First-principles data

AsBa2F (P4/nmm, no. 129) was studied in r2SCAN+rVV10, where its volume per atom equals 29.3 Å^3/atom.

Within r²SCAN, K2Li4UO6 (P-3m1) is found to have a volume per atom of 13.6 Å^3/atom. Experiment gives it a volume of 13.64 Å³/atom (diffraction).

ReO2Cl3 (P-1) was studied in r2SCAN+rVV10, where its volume per atom equals 21.3 Å^3/atom.

tetragonal silver(II) oxide was studied in r²SCAN, where its volume per atom equals 13.4 Å^3/atom. Measurements on AgO (I41/a) find a volume of 13.31 Å³/atom (diffraction).